Simulation summary

* Nb2Pt [I4/mcm], at 9 GPa: DFT-HSE06 calculated Eg 0.0 eV; vs experiment: Nb2Pt (P42/mnm) at ambient pressure: band gap 0 eV (a metal, no gap)
* PbSi₃Ge₄ [R3m], -2.25% biaxial strain in the (0001) plane: DFT-PBEsol DOS within ~0.2 eV of EF 0.197 states/eV per atom, E(ε) − E(0) 10.61 meV atom⁻¹, average in-plane normal stress (+ tensile, − compressive) -3.053 GPa
* LaPd2Ga [R-3m], on the lattice of LaNi2Ga: DFT-r2SCAN average nearest-neighbor distance 2.620 Å, avg. NN distance at the Pd site (10 neighbors) 2.787 Å
* Sr₂MnO₃ [Immm]: rMS-RPBEl (remark: doubtful: it includes the strain energy of another functional's geometry) enthalpy of formation -2.3 eV/atom
* LiSeS7 [Cm]: DFT (LDA) DOS within ~0.2 eV of EF 0.239 states/eV per atom
* YScNb₂O₈ [P2]: DFT-HSE06 highest Γ-point phonon frequency of the simulation cell 830.7 cm-1
* Sr₃Ca₃SnS₈ [R3̄m], +3% uniaxial strain along [11-20], other dimensions held: DFT-r2SCAN average nearest-neighbor distance 2.774 Å, shortest S–neighbor distance in the first coordination shell 2.614 Å, distance from S to its farthest first-shell neighbor 3.025 Å
* Ba4HfSnO8 [Cmmm]: DFT (LDA) (remark: doubtful: it includes the strain energy of another functional's geometry) mixing enthalpy with respect to I4/mmm Ba₂SnO₄ and I4/mmm Ba₂HfO₄ -7.953 meV atom⁻¹
* Sc2HfCu [P4/mmm], -0.5% uniaxial strain along [001]: LAK DOS within ~0.2 eV of EF 0.999 states/eV per atom, Fermi-surface average of vF 2.792 10⁵ m/s
* In₄NPAs₂ [P4̄2m]: DFT (LDA) ΘD (elastic) 260.7 K
* Na₂BeGeSe₃S [P1]: DFT-PBEsol mean high-frequency relative permittivity 5.803, n_avg (long-wavelength limit, mean over directions) 2.409
* CaMgSn [Pnma]: DFT-HSE06 calculated Eg 0.0 eV
* RbRhSe₂ [R3m], on the lattice of RbRhS2: DFT-HSE06 calculated minimum direct band gap 2.107 eV
* La2Y2PSbBi2 [P2/m]: DFT-r2SCAN calculated Eg 0.0 eV
* Hg2CuSbS4 [I-42m]: DFT-r2SCAN enthalpy of formation -0.2 eV/atom
* Sc3Se2O2 [C2/m]: SevenNet-l3i5 (machine-learned potential) enthalpy of formation -2.4 eV/atom
* Ba₂SeS₂ [C2/m]: DFT-r2SCAN vt (polycrystal) 1.971 km s⁻¹, ΘD (elastic) 208.5 K
* Zr2PtIrSi2 [Pmn21]: PET-OMAD-S (machine-learned potential) (remark: without LO-TO splitting) highest-frequency Γ mode without LO–TO splitting 381 cm-1
* Cs₂RuCl₆ [Fm3̄m]: DFT (LDA) largest local magnetic moment (spin contribution) 1.399 Bohr magnetons
* CsAuC₂ [P4/mmm]: DFT-HSE06 min. optical phonon freq. at Γ (imag. as negative) 23.15 cm-1
* CaTa₂O₆ [P3̄1m]: DFT (LDA) cell volume per atom 13 Å³ per atom; vs experiment: CaTa2O6 (Pnma): volume 12.41 Å³/atom (diffraction)
* Na2TeO4 [I-42m]: DFT-r2SCAN static dielectric constant 4
* Bi₂P₂Te₄I₃Br [Cm]: HSE06+D3(BJ) hole effective mass (harmonic mean over directions) 0.574 mₑ, Hill-averaged shear modulus GH 12.89 GPa, Young's modulus (Voigt–Reuss–Hill average) 33.01 GPa, highest Γ-point phonon frequency of the simulation cell 310.8 cm-1, mixing enthalpy with respect to Pm BiPTe₂I₂ and Pm BiPTe₂Br₂ 2.718 meV atom⁻¹, Poisson's ratio from the Hill-averaged bulk and shear moduli 0.280
* Al4AsTe3 [I4/mmm]: optPBE-vdW enthalpy of formation -0.2 eV/atom